Calculated properties

According to r²SCAN-L, tetragonal Au1 Hf1 (P4/nmm, tetragonal) has a ΔHf of -0.5 eV atom⁻¹.
According to PBE0, tetragonal Ba1 La2 O5 Zn1 (I4/mcm, tetragonal) has a ΔHf of -2.9 eV atom⁻¹.
Experiment gives PrPt (Cmcm) a formation enthalpy of -206.9 kJ/mol (298 K, high temperature calorimetry). At the r²SCAN-L level, PrPt (Pnma) shows a ΔHf of -1.2 eV atom⁻¹.
Experiment gives CdSiAs2 (I-42d) a formation enthalpy of -74.5 kJ/mol, or -0.193 eV/atom. At the HSE06 level, chalcopyrite cadmium silicon arsenide shows a ΔHf of -0.2 eV atom⁻¹.
At the HSE06 level, beta-triniobium octabromide shows a ΔHf of -1.1 eV atom⁻¹.
In experiments on Co2TiGa (Fm-3m), the formation enthalpy is -217 kJ/mol (give or take 0.027, at 298 K, by direct synthesis calorimetry). According to BEEF-vdW, with its ensemble's spread, L21 Co2TiGa has a ΔHf of -0.5 eV atom⁻¹.
At the r²SCAN, corrected for spin-orbit coupling level, Cu2CoSnS4 (I-42m) shows a ΔHf of -0.5 eV atom⁻¹.
Measurements on NbCo3 (phase not stated) find a formation enthalpy of -14.1 kcal/mol (298 K). According to RPA, NbCo3 (P63mc) (on the r2SCAN structure) (remark: from ferromagnetic hcp Co) has a ΔHf of -0.1 eV atom⁻¹.
At the HSE06+D3 level, omeiite (OsAs2) shows a ΔHf of -0.4 eV atom⁻¹.
According to LDA, Hf5Sn3 (P63/mcm) has a ΔHf of -0.5 eV atom⁻¹.
Experiment gives AlP (F-43m) a formation enthalpy of -164.4 kJ/mol (zincblende, 298.15 K). At the optB86b-vdW level, zinc-blende aluminium phosphide shows a ΔHf of -0.7 eV atom⁻¹.
At the HSEsol level, tetragonal La5 Si3 (I4/mcm, tetragonal) shows a ΔHf of -0.7 eV atom⁻¹.
Experimentally, NbSi2 (P6222) has a formation enthalpy of -32.1 kcal/mol, or -0.464 eV/atom (298 K). According to SCAN, hexagonal niobium disilicide has a ΔHf of -0.5 eV atom⁻¹.
Measurements on AgGaSe2 (I-42d) find a formation enthalpy of -239.4 kJ/mol (298 K, EMF). At the vdW-DF3-opt2 level, chalcopyrite AGSe shows a ΔHf of -0.4 eV atom⁻¹.
Experiment gives Ga1 Ti2 (P63/mmc) a formation enthalpy of -117 kJ/mol (give or take 0.015, by high-temperature direct synthesis calorimetry). At the r²SCAN level, hexagonal Ga1 Ti2 (P63/mmc, hexagonal) shows a ΔHf of -0.5 eV atom⁻¹.
At the HSEsol level, orthorhombic dicalcium germanide (Pnma, orthorhombic) shows a ΔHf of -0.7 eV atom⁻¹.